1. Zn6STe5 (Cm): Stillinger-Weber (force field) mean atomic volume 26.8 Å³/atom
2. ZrSiS (P4/nmm), at 6 GPa: DFT (LDA) mean atomic volume 15.6 Å³/atom; vs measured: ZrSiS (P4/nmm) at ambient pressure: volume = 16.86 Å³/atom (diffraction)
3. CsKY<sub>2</sub>Cd<sub>2</sub>N<sub>4</sub> (I-42m, tetragonal), (001) in-plane biaxial strain of +1.6%: DFT-PBEsol E(ε) − E(0) 5.218 meV/atom, average in-plane stress (tensile positive) 2.268 GPa
4. Ge<sub>3</sub>Si<sub>5</sub> (Amm2, orthorhombic), (100) in-plane biaxial strain of +1%: DFT-PBEsol (remark: without LO-TO splitting) highest-frequency Γ mode without LO–TO splitting 472 cm^-1